Computed values

With optPBE-vdW, we obtain for HgTe in P4$_2$/mnm (+1.5% (001) biaxial strain) a cell volume per atom of 40.2 A^3/atom. In the lab, unstrained HgTe (F-43m) shows a volume of 33.70 Å³/atom (diffraction). Calculations on Mn3Sn2Al in Cmmm with DFT-PBEsol (remark: not the ground state) yield a bulk modulus B$_0$ of 107 GPa. With AM05, we obtain for ScGaY2N4 in Cmmm a theoretical bandgap energy of 0.54 eV. With DFT-PBEsol, we obtain for Ni$_4$ZnSb in C2/m (remark: without LO-TO splitting) an ω$_{max}$(Γ) of 264 cm^-1. Calculations on Ba$_3$Y$_4$O$_9$ in R3 with DFT-HSE06 yield a theoretical bandgap energy of 4.93 eV. Experiment gives it a band gap of 5.59 eV (powder, diffuse reflectance). Calculations on RuPtO$_4$ in Cmmm (+2.4% (001) biaxial strain) with DFT-r2SCAN yield a longest Ru–neighbour distance in the first coordination sphere of 1.984 Å and an out-of-plane strain ε$_⊥$ for the (001) orientation of -1.620 %. Calculations on ordered Mg$_{0.8}$Zn$_{0.2}$O in R-3m (+1.6% (0001) biaxial strain) with DFT-r2SCAN yield a cell volume per atom of 9.6 A^3/atom. With DFT-PBEsol, we obtain for MgRh5 in R32 (-1.2% biaxial strain in the (0001) plane) an electronic DOS in a window of about ±0.2 eV centered on the Fermi energy of 1.399 states/eV per atom, an energy relative to the unstrained structure of 5.187 meV atom⁻¹ and a mean in-plane stress (negative in compression) of -5.320 GPa. With rVV10, we obtain for BN in Fmm2 (+5.4% shear, axes [001] and [010]) an energy relative to the unstrained structure of -0.262 meV atom⁻¹ and a τ of -0.164 GPa. With DFT-HSE06, we obtain for Cd$_2$Zn$_2$SeS$_3$ in C2 a conduction-band effective mass of 0.17 mₑ. Calculations on CsSn$_2$F$_5$ in I4/mmm with rev-vdW-DF2 yield a hole effective mass (harmonic mean over directions) of 0.847 mₑ. Calculations on GeSi$_5$C$_5$Sn in P3m1 (pressurized to 5 GPa) with BLYP yield a cell volume per atom of 12.9 A^3/atom. With DFT-HSE06, we obtain for Ba2Pt2SnSbGe4 in Amm2 a theoretical bandgap energy of 0.00 eV. With DFT-r2SCAN, we obtain for Li3NbO4 in Imm2 (remark: without LO-TO splitting) an ω$_{max}$(Γ) of 887 cm^-1. Calculations on Pb4S3Se in P4/mmm with DFT-HSE06 yield a theoretical bandgap energy of 0.78 eV. With DFT-PBEsol, we obtain for HgGa4P4Se in R3m a conduction-band effective mass of 0.08 mₑ.